Crystal; Space group; Case; observed; Method; Volume [Å³ per atom]
Ti3NbC4; I4/mmm; -; -; DFT-r2SCAN; 10.5
langbeinite sulfate of potash magnesia; -; -; volume = 12.84 Å³/atom (diffraction); DFT-r2SCAN; 12.9
C53O; No. 160; -; -; DFT-HSE06; 5.6
Cs8Zr3Ti12TaAsO35; No. 1; -; -; DFT-r2SCAN; 18.0
Mg2Sc2Te5; No. 194; -; -; r2SCAN+rVV10; 28.3
Ti3Ge2Si; Pnma; -; -; DFT-r2SCAN; 15.5
MgSb2Te2; R-3m; -; -; r2SCAN+rVV10; 28.9
Sc3HfZrCN4; No. 186; -; -; DFT-r2SCAN; 11.9
KGe3As3; No. 12; -; -; r2SCAN+rVV10; 26.4
BiRhTi4Sn14O40; P-1; -; -; r2SCANh; 11.6
CsNaHf2Ta32Bi4; P4mm; -; -; r2SCAN+rVV10; 20.3
BaSr2Fe2O6; No. 139; -; -; r2SCAN+U; 14.6
GaTeCl; No. 29; -; GaTeCl (Pnnm): volume = 28.80 Å³/atom (diffraction); HSE06+D3; 29.1
ordered CuCoTe2.5Se0.5; No. 59; -; -; DFT-r2SCAN; 22.4
Fe2RhSi6; No. 65; no spin; -; DFT-r2SCAN; 13.0
high-temperature clinoenstatite (magnesium metasilicate); No. 15; -; MgSiO3 (Pbca): volume = 10.42 Å³/atom (diffraction); DFT-r2SCAN; 10.8
Zr5Sb3O; No. 193; -; -; DFT-r2SCAN; 19.6
Rb2Pd3Se4; No. 69; -; -; DFT-r2SCAN; 27.5
ReAg63Al8; No. 139; -; -; DFT-r2SCAN; 17.0
Sc2HfIr2Au2; No. 139; -; -; DFT-r2SCAN; 17.6
Zr4Ta4N11; No. 12; -; -; DFT-r2SCAN; 14.2
K7Li5Ba5Zn6GeF36; Cm; -; -; DFT-r2SCAN; 13.5
Ca23HgSb8(BO3)8; No. 1; -; -; r2SCANh; 18.5
Ca3Mg5F16; No. 15; -; -; r2SCAN+rVV10; 11.7
Li2ZnF4; No. 227; -; -; DFT-PBEsol; 10.2
Ta2SiTe4; P21/c; -; -; r2SCAN+rVV10; 26.1
Ni2PtCuSi4; Pm; no spin; -; DFT-r2SCAN; 13.1
Mn4ScN5; No. 71; -; -; DFT-PBEsol; 9.0
Li2ZnGeC6; No. 187; -; -; DFT-r2SCAN; 13.2
SrLa2O4; No. 227; -; -; DFT-HSE06; 19.5
HoCu4Al; No. 65; -; -; DFT-r2SCAN; 14.9
CuSiAsS; No. 31; -; -; DFT-HSE06; 19.3